{"compound": "Ga2CS", "space_group": "I-42d", "system": "-2.4% biaxial strain in the (100) plane", "method": "r2SCAN", "remark": "doubtful: two programs disagree under PBEsol", "c-axis length [Å]": 9.575, "mean nearest-neighbour distance [Å]": 2.066, "shortest C–neighbor distance in the first coordination shell [Å]": 1.958, "maximum first-shell C–neighbour separation r_max [Å]": 1.961}
{"compound": "K5 P2 Rb1", "space_group": "P3m1", "system": "+0.75% biaxial strain in the (0001) plane", "method": "PBEsol", "energy difference ΔE with respect to the unstrained lattice [meV atom⁻¹]": 0.452, "avg. in-plane stress (+ = tension) [GPa]": 0.272}
{"compound": "V4ZnSnC2", "space_group": "P-6m2", "method": "r2SCAN", "ρ [g/cm^3]": 6.780, "mean nearest-neighbour distance [Å]": 2.213, "unit-cell parameter a [Å]": 2.995, "c-axis length [Å]": 12.98, "Zn-site bond length averaged over the 12 nearest neighbours [Å]": 2.870}
{"compound": "TaW3B4", "space_group": "Pmm2", "method": "optB88-vdW", "remark": "doubtful: it includes the strain energy of another functional's geometry", "formation energy from the elements [eV per atom]": -0.41}
{"compound": "Li1 Na1 O4 S1", "space_group": "I-4", "method": "PBEsol+D3", "electron band mass [m0]": 0.59}
{"compound": "Na1 Rb1 Si2 Tl2", "space_group": "P4mm", "method": "PET-OMat-S (machine-learned potential)", "C44 [GPa]": 6.55, "Voigt-Reuss-Hill Poisson ratio ν_VRH": 0.303, "polycrystalline P-wave velocity [km/s]": 2.246, "speed of sound (shear waves, polycrystal) [km/s]": 1.194, "θ_D^el [K]": 126.2}
{"compound": "O8 Sc3 Y1", "space_group": "Cm", "system": "+1.6% biaxial strain in the (010) plane", "method": "r2SCAN", "unit-cell parameter a [Å]": 13.06, "b-axis lattice constant [Å]": 3.404, "c-axis length [Å]": 6.727, "ρ [g/cm^3]": 4.303, "mean nearest-neighbour distance [Å]": 1.912, "shortest Sc–neighbor distance in the first coordination shell [Å]": 2.071}
{"compound": "calcium cyanamide", "space_group": "R-3m", "expt.": "volume 14.54 Å³/atom (diffraction)", "method": "PBEsol", "atomic volume [Å3/atom]": 14.3}
{"compound": "Au1 Mo1 Nb2", "space_group": "Fm-3m", "method": "r2SCAN", "remark": "without LO-TO splitting", "ω_max(Γ) [cm⁻¹]": 204}
{"compound": "HfTe", "space_group": "P63mc", "method": "MS-PBEl", "remark": "doubtful: the k-mesh, or the interpolation on it, may be too coarse", "D(E) averaged from about 0.2 eV below to about 0.2 eV above E_F [states/eV per atom]": 0.634, "Fermi-surface average of v_F [10⁵ m/s]": 1.815}
{"compound": "Hg5 Mg2 S1 Te6", "space_group": "R3m", "method": "r2SCAN", "atomic volume [Å3/atom]": 33.5}
{"compound": "Mo1 Pt1 Ru1 Ta1", "space_group": "Ama2", "method": "r2SCAN", "D(E) averaged from about 0.2 eV below to about 0.2 eV above E_F [states/eV per atom]": 0.870}